Computed values

According to BLYP, trigonal VMo3Hf2C6 [P3m1, trigonal] (on the lattice of Hf2Ta3VC6) has a density of electronic states g(E) within roughly 0.4 eV on either side of the Fermi level of 0.495 states/eV per atom. According to DFT (LDA), rhombohedral NiPt [R-3m, rhombohedral] (+0.5% biaxial strain in the (11-20) plane) has a magnetic moment of 0.5 Bohr magnetons per atom. In the lab, unstrained NiPt (disordered, Fm-3m) shows a saturation moment per atom of 0.25 μB (disordered, vibrating sample magnetometer). At the DFT-PBEsol level, monoclinic Ga2AuPt3Mg4 [C2, monoclinic] shows a density of electronic states g(E) within roughly 0.4 eV on either side of the Fermi level of 0.314 states/eV per atom, an isotropic shear modulus μ (Hill approximation) of 43.47 GPa, a Hill-averaged Young's modulus of 114.6 GPa, a max. Γ phonon freq. (computed cell) of 293.1 cm⁻¹, a formation energy referenced to the Immm phases of Mg2Pt2Ga and Mg2Au2Ga of -6.032 meV atom⁻¹ and a Voigt-Reuss-Hill Poisson ratio ν_VRH of 0.318. At the PET-MAD-S 1.6 (machine-learned potential) level, LaYPt2 [Amm2] shows a formation energy of -1.3 eV atom⁻¹. According to DFT-HSE06, cubic OsNbSb [F-43m, cubic] has a lowest optical phonon frequency at Γ (imaginary shown as negative) of 196.2 cm⁻¹. According to SevenNet-0 (machine-learned potential), TiVIr2O8 [Immm] has an isotropic shear modulus μ (Hill approximation) of 67.82 GPa, a Hill-averaged Young's modulus of 185.1 GPa, a Voigt-Reuss-Hill Poisson ratio ν_VRH of 0.364, an aggregate compressional wave velocity V_P of 6.378 km/s, a polycrystalline shear wave velocity of 2.947 km/s and a Θ_D (elastic) of 446.7 K. According to DFT-r2SCAN, Ra2LaMoO6 [Fm-3m] (-1% biaxial strain in the (001) plane) has an average volume per atom of 16 A^3/atom. According to DFT-HSE06, K2NiF4-type Ca2SiO4 [I4/mmm] (+2.4% uniaxial strain along [110]) has a calculated band gap E_g of 6.2 eV. At the DFT-HSE06 level, delafossite ScCuO2 [R-3m] (-0.8% uniaxial strain along [1-100]) shows a calculated band gap E_g of 3.6 eV. As measured, unstrained ScCuO2 (3-layer polytype, R-3m) has an optical gap of 3.88 eV (powder, UV-vis absorption spectra). According to PBEsol+SOC, AgNi2VS4 [P-42m] (-1.2% uniaxial strain along [110]) has a magnetic moment of 0.2 Bohr magnetons per atom. According to DFT-r2SCAN, tetragonal InB4PSb4 [I-4, tetragonal] has a formation energy of 0.3 eV atom⁻¹. At the DFT-r2SCAN level, hexagonal GaCdSc [P-6m2, hexagonal] (on the lattice of ScAgGa) shows a density of electronic states g(E) within roughly 0.2 eV on either side of the Fermi level of 0.591 states/eV per atom, an avg. Fermi velocity v_F of 5.058 10⁵ m/s, an intraband plasma frequency ω_p (isotropic average) of 4.923 eV, a Drude ħω_p (ab-plane component) of 4.582 eV, a c-axis Drude plasma frequency of 5.543 eV and a directionally averaged resistivity–mean free path product of 11.95 10⁻¹⁶ Ω m².